DFT results

Compound, Space group, Case, experiment, Theory, Atomic volume [Å³ per atom]
AgCo, #65, -, -, MACE-MPA-0 (machine-learned potential), 14.8
MoSi6W2, #21, uniaxial strain ε = -0.5% along [001], -, MACE-MPA-0 (machine-learned potential), 13.4
orthorhombic perovskite InLaO3, -, uniaxial strain ε = +1.5% along [010], "unstrained InLaO3 (Pnma): volume = 13.97 Å³/atom (295 K, diffraction)", MACE-MPA-0 (machine-learned potential), 14.5
PtSi2Ti, #6, uniaxial strain ε = +1% along [100], -, PET-OMAD-S (machine-learned potential), 15.2
SnWS3Se, P3m1, -1% biaxial strain in the (0001) plane, -, r2SCAN+D3(BJ), 20.4
Ba2ZrSnO6, P4/mmm, -, -, MACE-MPA-0 (machine-learned potential), 15.0
LaTm, #187, -, -, MACE-MPA-0 (machine-learned potential), 33.8
VOs2Al, Fm-3m, -, -, r2SCAN+rVV10, 13.4
Cu3Pd3Sb2, #166, external pressure of 4 GPa, -, DFT-PBE, 15.5
In2O4Zn, #62, uniaxial strain ε = -2.4% along [100], -, MACE-MPA-0 (machine-learned potential), 13.5
As2BaFeHg, #22, -, -, PET-OMat-S (machine-learned potential), 24.6
AlAs2Ga3P2, #38, uniaxial strain ε = -2.4% along [010], -, DFT-PBE, 21.9
ordered Sn0.125Ge0.25Si0.625, #156, -, -, DFT-PBEsol, 22.2
B2CLuNi2, #139, -, -, PET-OMat-S (machine-learned potential), 10.5
Co3Ir2Si10, #166, (010) in-plane biaxial strain of -2.4%, -, PET-OMat-S (machine-learned potential), 13.7
Ag2AuCuSn2, #164, -, -, PET-OMat-S (machine-learned potential), 19.6
wurtzite CdS, -, -, volume = 25.12 Å³/atom (diffraction), DFT-PBEsol, 24.9
BiPb, #221, -, -, rSCAN, 31.5
Al2As3Ga, #119, (001) in-plane biaxial strain of +1%, -, DFT-PBE, 23.9
GeBi2Te4, R-3m, -, volume = 29.61 Å³/atom (diffraction), rev-vdW-DF2, 31.5
AgCuPdSn, #6, (100) in-plane biaxial strain of -1.2%, -, DFT-PBEsol, 15.8
BaGa9Ni2, #191, -, -, DFT-PBE, 18.7
Co2Ga2Hf, #139, -, -, MACE-MPA-0 (machine-learned potential), 14.7
Nb2TiVO8, Cm, -0.75% uniaxial strain along [010], -, DFT-PBEsol, 12.5